formula & symmetry & case & method & result & experimental value \\
\hline
orthorhombic Ba2PbF6 & Immm, #71 & - & r²SCAN & calculated direct gap E_g,dir 5.760 eV & - \\
trigonal In2GaN3 & P-3m1, #164 & - & HSE & calculated direct gap E_g,dir 1.679 eV & - \\
In3GaSe3S & Pm & sheet, 1 layer & HSE06+D3(BJ) & calculated direct gap E_g,dir 2.509 eV; direction-averaged hole mass m_h (harmonic mean) 3.734 m₀ & - \\
trigonal Rb2KRhCl6 & P-3m1, #164 & (11-20) slab, d_slab = 10.5 Å & vdW-DF-cx & calculated direct gap E_g,dir 1.447 eV & - \\
trigonal Cs2CaCdI6 & P-3m1, #164 & (10-10) slab, d_slab = 7.1 Å & GGA-PBEsol & calculated direct gap E_g,dir 2.655 eV & - \\
LaBr3 & - & (0001) film, about 11 Å thick & HSE & calculated direct gap E_g,dir 4.586 eV & - \\
monoclinic HfSn2S4Se2 & C2/m, #12 & sheet, layer count 3 & HSE12s & calculated direct gap E_g,dir 1.588 eV; direction-averaged hole mass m_h (harmonic mean) 0.262 m₀ & - \\
monoclinic SrAuSbSe3 & P21/m, #11 & (010) slab, d_slab = 6.0 Å & HISS & calculated direct gap E_g,dir 1.653 eV & - \\
Zn5S2SeTe2 & R3m & (11-20) surface, 6.0 Å film & HISS+SOC & calculated direct gap E_g,dir 3.184 eV & - \\
rhombohedral Cd3Zn2S2Te3 & R3m, #160 & (11-20) slab, d_slab = 6.4 Å & LDA & calculated direct gap E_g,dir 1.595 eV & - \\
trigonal SrGaSiH & P3m1, #156 & (11-20) slab, d_slab = 8.3 Å & HSE12 & calculated direct gap E_g,dir 1.280 eV & - \\
HgF2 & Fm-3m & (110) surface, 3.9 Å film & HSE & calculated direct gap E_g,dir 3.282 eV & - \\
trigonal GaAl2N2P & P3m1, #156 & (11-20) slab, d_slab = 10.0 Å & LDA & calculated direct gap E_g,dir 0.243 eV & - \\
hexagonal Ta3TeI7 & P63mc, #186 & sheet, 1L & HISS+SOC & calculated direct gap E_g,dir 1.557 eV; direction-averaged hole mass m_h (harmonic mean) 1.230 m₀ & - \\
orthorhombic In2AsSb & Pmc21, #26 & (110) slab, d_slab = 3.9 Å & HSEsol & calculated direct gap E_g,dir 1.983 eV & InAs0.50Sb0.50 (alloy, zinc blende, F-43m): band gap = 0.11 eV (film, 5 K, magneto-infrared transmission) \\
InGa3AlP5 & Cm & (010) surface, 5.9 Å film & HSE12 & calculated direct gap E_g,dir 1.629 eV & - \\
orthorhombic PdGeS3 & Cmc21, #36 & sheet, layer count 3 & rev-vdW-DF2 & calculated direct gap E_g,dir 0.941 eV & - \\
tetragonal In4AlSb5 & I-4m2, #119 & (100) slab, d_slab = 4.6 Å & HISS & calculated direct gap E_g,dir 1.810 eV & - \\
rhombohedral KLiTlSb & R3m, #160 & (11-20) slab, d_slab = 4.7 Å & r²SCAN & calculated direct gap E_g,dir 1.154 eV & - \\
rhombohedral CdZn4S2Te3 & R3m, #160 & (11-20) slab, d_slab = 6.2 Å & HSE & calculated direct gap E_g,dir 2.645 eV & - \\
monoclinic Zn2SiF8 & C2/m, #12 & - & HSE & calculated direct gap E_g,dir 7.646 eV & - \\
monoclinic Pb2Cd2S3Te & Cm, #8 & - & HSE & calculated direct gap E_g,dir 1.711 eV & - \\
cubic lithium chloride (LiCl) & F-43m, #216 & - & HSE & calculated direct gap E_g,dir 7.357 eV & LiCl (NaCl structure, Fm-3m): band gap = 9.4 eV \\
triclinic Re2STe3 & P-1, #2 & sheet, layer count 2 & HSE06+D3 & calculated direct gap E_g,dir 1.640 eV; direction-averaged hole mass m_h (harmonic mean) 1.102 m₀ & - \\
Cd3ZnSe3Te & Cm & (010) surface, 8.6 Å film & GGA-PBEsol & calculated direct gap E_g,dir 1.586 eV & - \\
rhombohedral MgCd2Hg2Te5 & R3m, #160 & - & HSE & calculated direct gap E_g,dir 0.815 eV & - \\
GaAl4N5 & I-4 & (100) surface, 7.0 Å film & HSEsol & calculated direct gap E_g,dir 1.696 eV & - \\
monoclinic CaAuBiSe3 & P21/m, #11 & (001) slab, d_slab = 9.5 Å & SCAN+rVV10 & calculated direct gap E_g,dir 0.652 eV & - \\
Ga3AlP3Sb & R3m & (11-20) surface, 9.9 Å film & PBEsol+D3(BJ) & calculated direct gap E_g,dir 0.935 eV & - \\
ScAgTe2 & R3m & (11-20) surface, 4.2 Å film & GGA-PBEsol & calculated direct gap E_g,dir 1.547 eV & - \\
rhombohedral Mg2Zn3Se2Te3 & R3m, #160 & (11-20) slab, d_slab = 6.4 Å & r²SCAN & calculated direct gap E_g,dir 2.434 eV & - \\
trigonal NaLiBe2P2 & P-3m1, #164 & - & HSEsol & calculated direct gap E_g,dir 2.681 eV; direction-averaged hole mass m_h (harmonic mean) 0.431 m₀ & - \\